rVV10 run on monoclinic C18H8N4S2 (C2/m), at 1 GPa (remark: doubtful: the cell isn't fully relaxed) finished: V/N = 10 A^3/atom
HSE06 run on tetragonal CoNiSb2Zr2 (P-4m2) finished: V/N = 19 A^3/atom
PBEsol run on trigonal Co7Ir2Ni (P3m1), at 20 GPa finished: V/N = 11 A^3/atom
r2SCAN+D4 run on CuAl2S3I (Cm) finished: V/N = 22 A^3/atom
PET-MAD-S 1.6 (machine-learned potential) run on cubic Po3Sc4Te (Pm-3m) finished: V/N = 27 A^3/atom
PET-OMat-S (machine-learned potential) run on monoclinic Cu2MgS2SeSiTe (Cc) finished: V/N = 22 A^3/atom
r²SCAN run on MnFe3Co3 (Fmm2), -1.2% uniaxial strain along [010] finished: V/N = 12 A^3/atom
PBEsol+D3(BJ) run on tetragonal Cl4I2Rb2Sn (I4/mmm) finished: V/N = 31 A^3/atom
SevenNet-0 (machine-learned potential) run on monoclinic AgLa4O7 (C2/m) finished: V/N = 16 A^3/atom
PBEsol run on MgCdS2 (Cm) finished: V/N = 24 A^3/atom
r2SCAN+D3(BJ) run on monoclinic HfS8Se2Sn4 (C2/m), -3% biaxial strain in the (001) plane finished: V/N = 23 A^3/atom
PBEsol run on monoclinic AgH2NaS2 (Pm) finished: V/N = 17 A^3/atom
SevenNet-l3i5 (machine-learned potential) run on MgMnSe2 (P-4m2), at 3 GPa finished: V/N = 25 A^3/atom
PBEsol run on Sc3Au2In (P4/mmm) finished: V/N = 20 A^3/atom
r²SCAN run on monoclinic Ba4I2PbSe (P2/m) finished: V/N = 44 A^3/atom
LDA run on TaSn3SSe7 (P3m1) finished: V/N = 23 A^3/atom
MACE-MPA-0 (machine-learned potential) run on monoclinic ordered SnS0.5Se0.125Te0.375 (C2/m), +1% uniaxial strain along [001] finished: V/N = 28 A^3/atom
PBEsol run on tetragonal Co5Mo4V (P4/mmm) finished: V/N = 12 A^3/atom
LDA run on trigonal CaCl6CsSb (P312) finished: V/N = 33 A^3/atom
PBEsol run on orthorhombic AlCo3Mo2 (Cmmm) finished: V/N = 12 A^3/atom
r²SCAN run on orthorhombic PtRu7 (Fmm2), -2% uniaxial strain along [010] finished: V/N = 14 A^3/atom
PBEsol run on trigonal O6SrTa2 (P-31m) finished: V/N = 14 A^3/atom [expt.: O6SrTa2 (Pnma): volume = 13.12 Å³/atom (diffraction)]
r²SCAN run on Mg2Sc2Pt3 (R-3m), +1.5% biaxial strain in the (0001) plane finished: V/N = 19 A^3/atom
r2SCAN+D3(BJ) run on monoclinic BrInTe (C2/m) finished: V/N = 33 A^3/atom [expt.: BrInTe (P21/c): volume = 34.31 Å³/atom (diffraction)]